First-principles data

Task: estimate the r2SCAN+SOC result for Ag$_{2}$RhI$_{6}$ (R$\bar{3}$, rhombohedral).
Answer: density of states within about 0.4 eV of the Fermi level 0.693 states/eV per atom

Task: estimate the HSE06 result for O-site P (5-fold site) in Ba$_{2}$SrWO$_{6}$ (C2/m, monoclinic) (1-in-24 replacement).
Answer: lattice constant a 10.48 Å, lattice constant b 6.016 Å, lattice constant c 6.157 Å, mean distance from the doped site to its nearest neighbour 2.501 Å and change in volume per atom 3.955 %

Q: What does PBEsol give for Hf-site Ti (site 2 of 4) in Hf$_{4}$N$_{3}$ (R3m, rhombohedral) (1-in-16 replacement)?
A: The density of states within about 0.4 eV of the Fermi level is 0.427 states/eV per atom, the spin polarisation near the Fermi level is -0.38 % and the largest spin moment on one atom is 0.011 μB.

Q: What does MACE-MPA-0 (machine-learned potential) give for Cs$_{2}$LiAgBr$_{2}$Cl$_{2}$ (Pmm2, orthorhombic)?
A: The volume is 34 Å³/atom.

Q: What does HISS give for Zn-site Hg (next to 1 Rh, 9 Ti and 4 Zn) in Ti$_{3}$RhZn$_{2}$ (P4mm, tetragonal) (1-in-8 replacement)?
A: The density of states within about 0.4 eV of the Fermi level is 0.421 states/eV per atom.

Q: What does PET-OMAD-S (machine-learned potential) give for La2Pt6Zn (P-3m1)?
A: The volume is 19 Å³/atom.

Task: estimate the PET-MAD-S 1.6 (machine-learned potential) result for PdBiAs (P2$_{1}$3, cubic).
Answer: bulk modulus 90 GPa

Q: What does r2SCAN give for MgPbSSe (P-6m2)?
A: The volume is 24 Å³/atom.

Q: What does HSE12 give for a Fe$_{2}$Pd$_{8}$Au(100) slab (C2/m, monoclinic) (13.2 Å thick film) (remark: doubtful: it includes the strain energy of another functional's geometry)?
A: The surface energy is 1.7 J/m2.

Q: What does optB88-vdW give for a D019 WIr$_{3}$(0001) slab (4.4 Å thick film)?
A: The density of states within about 0.2 eV of the Fermi level is 1.196 states/eV per atom.

Q: What does HSE06 give for DyFe4Si2 (#136)?
A: The density of states within about 0.4 eV of the Fermi level is 0.402 states/eV per atom, the spin polarisation near the Fermi level is -19.80 % and the largest spin moment on one atom is 4.938 μB.

Q: What does r2SCAN give for Ga substituting for Al in Nb6PtAl (Pm-3) (1 in 4)?
A: The lattice constant a is 5.173 Å, the mean distance from the doped site to its 12 nearest neighbours is 2.901 Å and the change in volume per atom is -0.130 %.

Q: What does HSEsol give for Cs$_{4}$NiAs$_{2}$ (R$\bar{3}$m, rhombohedral)?
A: The theoretical widest gap near the Fermi level is 1.450 eV, the theoretical gap between filled and empty levels is 1.450 eV and the largest spin moment on one atom is 1.196 μB.

Task: estimate the MACE-MPA-0 (machine-learned potential) result for Ga substituting for Ge in Ti3Ir2Ge3 (P-62m) (1 in 9).
Answer: substitution energy -0.1 eV

Task: estimate the MS2 result for a neutral vacancy on the O sublattice (next to 2 Si) in HfGeSi$_{2}$O$_{8}$ (Immm, orthorhombic) (36-atom supercell, referenced to the pure elements) (remark: doubtful: it includes the strain energy of another functional's geometry).
Answer: formation energy 6.3 eV

Q: What does r2SCAN-L give for Sn$_{2}$Ge$_{2}$BSi$_{7}$ (P1, triclinic) (close dopant pair) (remark: doubtful: it includes the strain energy of another functional's geometry)?
A: The interaction energy of the pair (negative for attraction) is 0.819 eV.

Q: What does HSE06 give for an ordered PdIn$_{0.5}$Al$_{0.5}$(110) slab (P4/mmm, tetragonal) (17.3 Å thick film) (remark: doubtful)?
A: The work function is 4.6 eV.

Q: What does r2SCAN give for ordered AlP$_{0.5}$As$_{0.25}$Sb$_{0.25}$ (I$\bar{4}$, tetragonal)?
A: The theoretical widest gap near the Fermi level is 1.517 eV and the theoretical gap between filled and empty levels is 1.517 eV.

Q: What does HSE06 give for double perovskite calcium magnesium tungstate?
A: The volume is 12 Å³/atom.
In the lab, it shows a volume of 11.60 Å³/atom (293 K, diffraction).

Task: estimate the HISS result for S-site Cl in a sheet of GdSI (1-in-12 replacement).
Answer: electron affinity 3.7 eV

Task: estimate the WC result for Li-site Cd in Li$_{2}$LaAlO$_{4}$ (I$\bar{4}$2m, tetragonal) (1-in-8 replacement).
Answer: net spin moment of the cell 0.926 μB and largest spin moment on one atom 0.093 μB

Task: estimate the r2SCAN+SOC result for a neutral Ge vacancy in Rh2ZnGe (Fm-3m) (32-atom cell).
Answer: density of states within about 0.4 eV of the Fermi level 0.238 states/eV per atom

Task: estimate the HSE12 result for O-site N in Hf$_{3}$ZrO (Pm$\bar{3}$m, cubic) (with 12.5% nitrogen).
Answer: density of states within about 0.4 eV of the Fermi level 0.490 states/eV per atom

Task: estimate the HSE06 result for Ti$_{4}$NiCu (P4/mmm, tetragonal).
Answer: density of states within about 0.4 eV of the Fermi level 0.488 states/eV per atom